Compound & Symmetry & System & lab value & Functional & Result \\
\hline
SnSeTe & P-3m1 & +3% biaxial strain in the (0001) plane, other dimensions held & - & rVV10 & lowest zone-centre optic mode frequency (negative when imaginary) 21.83 cm^-1 \\
Ga7P3As2Sb2 & R3m & - & - & PBEsol & lowest zone-centre optic mode frequency (negative when imaginary) 31.85 cm^-1 \\
CaPd$_{2}$AsP$_{3}$ & Imm2 & -1.2% biaxial strain in the (001) plane & - & BEEF-vdW & lowest zone-centre optic mode frequency (negative when imaginary) 27.98 cm^-1 \\
zinc-blende cadmium sulphide & F$\bar{4}$3m & -0.5% biaxial strain in the (110) plane & unstrained CdS (P63mc): thermal conductivity = 16 W/(m K) (300 K) & r²SCAN & lowest zone-centre optic mode frequency (negative when imaginary) 231.0 cm^-1; direction-averaged lattice contribution to the thermal conductivity at 300 K 15.39 W/(m·K); Tr(κ$_{L}$)/3 at 300 K with zero isotopic mass variance 16.25 W/(m·K) \\
Ba$_{3}$SrTa$_{2}$O$_{9}$ & P$\bar{3}$m1 & -1.2% biaxial strain in the (10-10) plane & - & r²SCAN & lowest zone-centre optic mode frequency (negative when imaginary) -98.00 cm^-1 \\
BaMgAg$_{2}$V$_{2}$O$_{8}$ & P$\bar{3}$ & +1.5% uniaxial strain along [1-100] & - & HSE06 & lowest zone-centre optic mode frequency (negative when imaginary) 39.62 cm^-1 \\
WSSe & P-6m2 & +2.4% shear strain between [1-100] and [0001] & - & r2SCAN+D3(BJ) & lowest zone-centre optic mode frequency (negative when imaginary) 22.79 cm^-1 \\
LiSc$_{2}$BiO$_{6}$ & R3 & at 8 GPa & - & r²SCAN & lowest zone-centre optic mode frequency (negative when imaginary) 172.8 cm^-1; mean high-frequency relative permittivity 4.548; direction-averaged n(0) 2.132; refractive index difference n$_{e}$ − n$_{o}$ -0.071 \\